rhombohedral NiCoO2 (R-3m), (11-20) biaxial strain, ε = +2.4% | DFT (PBE) | lattice constant a: 2.946 Å | lattice constant c: 15.51 Å | density: 6.565 g/cm³ | mean distance to the nearest neighbour: 2.100 Å | shortest distance from Co to its first shell of neighbours: 2.109 Å | longest distance from Co to its first shell of neighbours: 2.188 Å
cubic calcium iron hydride (Fm-3m) | hybrid DFT (HSE06) | computed band gap: 3.93 eV
orthorhombic InScYN3 (Imm2) | DFT (LDA) | volume: 12.5 Å³ per atom
trigonal AlBN2 (P3m1) | DFT (PBEsol) (remark: without LO-TO splitting) | top optical phonon: 1020 cm⁻¹
orthorhombic MoW2Si6 (C222) | DFT (PBEsol) | longest distance from Mo to its first shell of neighbours: 2.671 Å
trigonal SnZr2Hf2S10 (P-3m1), (0001) biaxial strain, ε = -0.75% | PET-OMAD-S+D3(BJ) (machine-learned potential) | energy relative to the unstrained cell: 1.161 meV/atom | mean in-plane stress, positive in tension: -1.228 GPa
orthorhombic AlSc2N3 (Immm), (001) biaxial strain, ε = -1.5% | DFT (LDA) | energy relative to the unstrained cell: 7.713 meV/atom | mean in-plane stress, positive in tension: -8.373 GPa
MgGeO2 (P4mm) | rev-vdW-DF2 | energy of formation: -1.82 eV per atom
low kalsilite (AlKSiO4), (11-20) biaxial strain, ε = -3% | optB88-vdW (remark: doubtful) | hole mass (harmonic mean over directions): 2.054 m_e
tetragonal MnBaSb2 (I4/mmm) | DFT (PBEsol) | largest spin moment on one atom: 3.620 μB [experiment: ordered moment = 3.95 μB (for Mn, at 4 K, by neutron diffraction, on a single crystal)]
ScNbMo2Fe2 (Imm2), +1% uniaxial strain along [010] | DFT (PBE) | density of states within about 0.2 eV of the Fermi level: 1.016 states/eV per atom | energy relative to the unstrained cell: 1.059 meV/atom | uniaxial stress, positive in tension: 2.505 GPa
monoclinic Mo3WS5Se3 (Pm), +2% axial strain in the [010] direction | PET-OMat-S+D3(BJ) (machine-learned potential) | energy relative to the unstrained cell: 4.058 meV/atom | uniaxial stress, positive in tension: 3.441 GPa
monoclinic Bi2In2Ni3 (C2/m) | CHGNet 0.3.0 (machine-learned potential) | volume: 19.8 Å³ per atom
monoclinic NiCoPt2Si4 (Pm) | DFT (PBEsol) | mean distance from the Co site to its 10 nearest neighbours: 2.510 Å
orthorhombic AgCo9 (Amm2), lattice parameters set to Co9Cu values | DFT (PBE) | mean distance to the nearest neighbour: 2.405 Å | mean distance from the Ag site to its 12 nearest neighbours: 2.549 Å
wurtzite mercury selenide | DFT (r2SCAN) (remark: without LO-TO splitting) | top optical phonon: 174 cm⁻¹ [experiment: HgSe (F-43m): highest zone-centre phonon = 133 cm⁻¹ (90 K, Raman scattering)]
cubic BST50 (Fm-3m), +1.6% axial strain in the [001] direction | rigid-ion Morse (force field) | energy relative to the unstrained cell: 1.412 meV/atom | uniaxial stress, positive in tension: 2.237 GPa
orthorhombic SSeI4 (Cmmm), under 1 GPa | PBE0@PBE | computed band gap: 1.87 eV
cubic TiCdPr2O6 (Fm-3m) | PBEsol+U | net moment: 0.40 μB per atom
orthorhombic Mn3Rb2GeAs4 (C222) | DFT (PBE) | volume: 24.8 Å³ per atom
L12 PtFe3 | revPBE | elastic constant C12: 174.8 GPa | elastic constant C44: 52.18 GPa | largest spin moment on one atom: 2.740 μB | Poisson's ratio (Hill average): 0.446 | longitudinal speed of sound in a polycrystal: 4.251 km/s | transverse speed of sound in a polycrystal: 1.332 km/s [experiment: ordered moment = 2.7 μB (ordered fcc, for Fe)]
rhombohedral Mo3Ta (R-3m) | DFT (r2SCAN) | density of states within about 0.2 eV of the Fermi level: 0.423 states/eV per atom | mean Fermi velocity: 7.758 10⁵ m/s
orthorhombic Zr2SnBaO6 (Cmcm) | DFT (r2SCAN) | mean electron mass: 0.67 electron masses
TiWAl4 (F222) | DFT (LDA) | computed band gap: 0.00 eV